Experiment gives CsCl (Pm-3m) a volume of 34.84 Å³/atom (diffraction). Within PET-MAD-S 1.6 (machine-learned potential), B2 CsCl is found to have a volume per atom of 35 A^3/atom.
ZrMo3C2N2 (space group #164) (biaxial ε_∥ = +3%, (11-20) plane) was studied in r²SCAN, where its lattice constant a equals 3.010 Å, its unit-cell parameter c equals 11.92 Å, its calculated density equals 7.859 g/cm^3, its average nearest-neighbor distance equals 2.204 Å, its shortest C–X distance (X in the first shell) equals 2.156 Å and its first-shell C bond distance (max.) equals 2.443 Å.
Within revPBE, CdCo3O4 (space group Pm-3m) (remark: not the ground state) is found to have a lowest q = 0 optical phonon frequency ν_opt (minus sign if imaginary) of -70.59 1/cm.
Sr4HgCdGe2 (space group #166) (-3% biaxial strain in (11-20), no Poisson relaxation) was studied in PBEsol, where its strain energy equals 16.51 meV atom⁻¹ and its direction-averaged in-plane stress σ_ip (positive for tension) equals -3.230 GPa.